Compound, Space group, System, Theory, Remark, Result, experiment
Ta4GaB, P4/mcc, -, r2SCAN meta-GGA, -, electronic density of states near the Fermi level (within about 0.4 eV) 0.453 states/eV per atom, -
Sc4SbS2, Cmcm, -, HISS, -, electronic density of states near the Fermi level (within about 0.4 eV) 0.375 states/eV per atom, -
Ca3GeO5, P-43m, -1% biaxial strain in the (001) plane, HSE06 hybrid DFT, doubtful, directional harmonic mean hole mass ⟨1/mh*⟩⁻¹ 1.990 m₀, -
USi3, Pm-3m, +0.5% biaxial strain in the (001) plane, PET-OMat-S (machine-learned potential), -, mean atomic volume 16.3 Å³/atom, unstrained USi3 (Pm-3m): volume = 16.44 Å³/atom (diffraction)
DyAgCu4, F-43m, -1% biaxial strain in the (111) plane, GGA-PBEsol, -, mean atomic volume 14.3 Å³/atom, -
PtCo3Al4, P4/mmm, -, r2SCAN+rVV10, -, theoretical band gap Eg 0.00 eV, -
Ge4SiC, P3m1, -, WC, -, electronic density of states near the Fermi level (within about 0.2 eV) 0.133 states/eV per atom, -
C8H18N2O4, C2/m, at 4.5 GPa, r2SCAN+D3(BJ), without LO-TO splitting, highest phonon wavenumber at q = 0 (without LO–TO splitting) 3189 1/cm, -